{"formula": "monoclinic silver carbonate", "sg": "P2_1/m", "case": "(100) in-plane biaxial strain of +4.5%", "xc": "r2SCAN meta-GGA", "calculated smallest direct gap [eV]": 1.455}
{"formula": "monoclinic ordered In0.375Ga0.375Al0.25N", "sg": "Cm", "xc": "PBE0+D3(BJ)-ATM", "calculated smallest direct gap [eV]": 2.527}
{"formula": "trigonal HfSSe", "sg": "P3m1", "xc": "MS2", "calculated smallest direct gap [eV]": 1.755}
{"formula": "monoclinic ordered Zr0.5Ti0.5O2", "sg": "P2/c", "xc": "HSE06 hybrid DFT", "calculated smallest direct gap [eV]": 4.410, "experiment": "Zr0.5Ti0.5O2 (alloy, Pbcn): band gap 3.65 eV (diffuse reflectance at room temperature)"}
{"formula": "HfTiO4", "sg": "P-4m2", "xc": "HSE06+D3(BJ)", "calculated smallest direct gap [eV]": 4.008}
{"formula": "zinc-blende CdTe", "sg": "F-43m", "case": "+1.5% biaxial strain in the (001) plane, other dimensions held", "xc": "HSE06@PBE", "calculated smallest direct gap [eV]": 1.219, "experiment": "unstrained CdTe (F-43m): band gap 1.5 eV (bulk)"}
{"formula": "trigonal InGaAlAs3", "sg": "P3m1", "case": "(0001) in-plane biaxial strain of -4.5%", "xc": "B3LYP", "calculated smallest direct gap [eV]": 0.954}
{"formula": "orthorhombic ordered Mg0.6Cd0.4O", "sg": "Immm", "xc": "DFT-LDA", "calculated smallest direct gap [eV]": 1.761}
{"formula": "Al2PAs", "sg": "Cm", "case": "+1% uniaxial strain along [100]", "xc": "PBE0", "calculated smallest direct gap [eV]": 3.091}
{"formula": "cubic perovskite barium zirconate", "case": "under uniaxial strain of +1.2% in the [111] direction", "xc": "HSE06@PBE", "calculated smallest direct gap [eV]": 5.225, "experiment": "unstrained BaZrO3 (cubic perovskite, Pm-3m): smallest direct gap 4.86 eV (UV-visible transmittance)"}
{"formula": "rhombohedral K4CdP2", "sg": "R-3m", "case": "under uniaxial strain of +2% in the [0001] direction", "xc": "DFT-LDA", "calculated smallest direct gap [eV]": 0.922}
{"formula": "matlockite (PbFCl)", "sg": "P4/nmm", "case": "(100) in-plane biaxial strain of -3%, no out-of-plane cell relaxation", "xc": "HSE06@PBE", "calculated smallest direct gap [eV]": 4.543, "experiment": "unstrained PbFCl (P4/nmm): band gap 5.2 eV (single crystal, reflection spectroscopy)"}
{"formula": "rhombohedral silver tantalate", "sg": "R-3c", "xc": "DFT (PBEsol)", "calculated smallest direct gap [eV]": 1.820}
{"formula": "double perovskite Ba2ScNbO6", "xc": "r2SCAN meta-GGA", "calculated smallest direct gap [eV]": 3.217}
{"formula": "KLaTi2O6", "sg": "P4/mmm", "case": "-1.2% biaxial strain in the (001) plane", "xc": "HSE06 hybrid DFT", "calculated smallest direct gap [eV]": 3.607}
{"formula": "Cd2HgZnS4", "sg": "P3m1", "xc": "HSE06@PBE", "calculated smallest direct gap [eV]": 1.579}
{"formula": "ScGa2AlO6", "sg": "Cm", "xc": "HSEsol", "calculated smallest direct gap [eV]": 5.300}
{"formula": "tetragonal ordered Ba0.5Sr0.5Cl2", "sg": "P4/mmm", "xc": "HSE06@PBE", "calculated smallest direct gap [eV]": 6.499}
{"formula": "trigonal ordered WS0.5Se1.5", "sg": "P3m1", "case": "under uniaxial strain of -0.5% in the [1-100] direction", "xc": "DFT-LDA", "calculated smallest direct gap [eV]": 1.359}
{"formula": "2H-aluminum phosphide", "case": "(0001) in-plane biaxial strain of +2%, no out-of-plane cell relaxation", "xc": "DFT (PBEsol)", "calculated smallest direct gap [eV]": 2.002, "experiment": "unstrained AlP (F-43m): smallest direct gap 3.6 eV (298 K)"}
{"formula": "tetragonal ordered Ca0.5Sr0.5HfO3", "sg": "P4/mmm", "case": "pressure: 12 GPa", "xc": "rVV10", "calculated smallest direct gap [eV]": 4.061}
{"formula": "Mo2SSe3", "sg": "P3m1", "case": "+3.6% uniaxial strain along [0001], other dimensions held", "xc": "DFT-LDA", "calculated smallest direct gap [eV]": 0.882}
{"formula": "Mg3ZnS3Se", "sg": "Pmm2", "case": "-3% biaxial strain in the (001) plane, other dimensions held", "xc": "DFT (PBE)", "calculated smallest direct gap [eV]": 2.862}
{"formula": "tetragonal LiSbO2", "sg": "P4mm", "case": "under uniaxial strain of +1.6% in the [110] direction", "xc": "rSCAN", "calculated smallest direct gap [eV]": 1.899}